tetragonal NbScSr₂O₆ [P4/mmm] by SevenNet-l3i5+D3(BJ) (machine-learned potential) -> total energy with respect to the Amm2-ordered phase 3.934 meV atom⁻¹
tetragonal Al₄Sr [I4/mmm], -1.5% (110) biaxial strain by PET-MAD-S 1.6 (machine-learned potential) -> E_strain 3.821 meV atom⁻¹, avg. in-plane stress (+ = tension) -1.838 GPa
tetragonal Nb₃Si [I-4], -0.75% (001) biaxial strain by DFT-PBE -> lattice strain Δd/d0 of the (001) planes 0.672 %
hexagonal BiInCu₃Ag [P-6m2] by DFT-PBE -> DOS within ~0.2 eV of EF 0.333 states/eV per atom
tetragonal ordered In₀.₅Ga₀.₅N [P-4m2] by DFT-PBE -> elastic stiffness c33 202.7 GPa, elastic stiffness c44 100.9 GPa, Hill-averaged Poisson ratio 0.284, calculated Vickers hardness (empirical relation) 10.83 GPa, vL (polycrystal) 6.101 km/s, polycrystalline transverse sound velocity 3.350 km/s
orthorhombic ordered PbS₀.₇₅Se₀.₂₅ [Cmmm] by DFT-PBE -> mean atomic volume 28 A^3/atom
hexagonal AlV₆SiC₄ [P-6m2] by DFT-PBE -> mean atomic volume 11 A^3/atom
orthorhombic Cu₂NiCo [Pmm2] by PET-OMat-S (machine-learned potential) -> modulus of rigidity (Hill average) 67.40 GPa, E_Hill 178.7 GPa, Hill-averaged Poisson ratio 0.326, vL (polycrystal) 5.383 km/s, polycrystalline transverse sound velocity 2.736 km/s, elastic Debye temperature θD 407.0 K
NdNiAuSi3 [P-6m2] by DFT-PBE -> mean atomic volume 17 A^3/atom
rhombohedral YRbF₄ [R-3m] by DFT-PBEsol -> K0 55 GPa
cobaltous chloride (CoCl₂), two-dimensional (2D) nanosheet by DFT (r2SCAN) (remark: without LO-TO splitting) -> highest Γ-point phonon frequency 265 cm⁻¹
cubic FeMgPbH₆ [F-43m] by PBE0 -> calculated band gap Eg 3.2 eV
monoclinic caustic soda [P2₁/m], +1.5% (010) biaxial strain by PW91 -> calculated band gap Eg 3.1 eV
GaFeO3 [R-3], -4.5% uniaxial strain along [1-100], other dimensions held by DFT-PBEsol -> largest local spin magnetic moment μ_spin 3.808 μ_B, E_strain 23.98 meV atom⁻¹, uniaxial stress (tension positive) -17.29 GPa; vs experiment: unstrained GaFeO3 (Pc2_1n, Pna21): ordered moment 3.9 μB (for Fe, Fe1 site)
β-tetraphosphorus pentasulfide, shear strain of +5.4% between the [100] and [010] directions by PBE0@PBE -> calculated band gap Eg 3.8 eV
4H-germanium, -4.5% (0001) biaxial strain by DFT-PBEsol -> mean atomic volume 22 A^3/atom; vs experiment: unstrained Ge (Fd-3m): volume 22.64 Å³/atom (298 K, diffraction)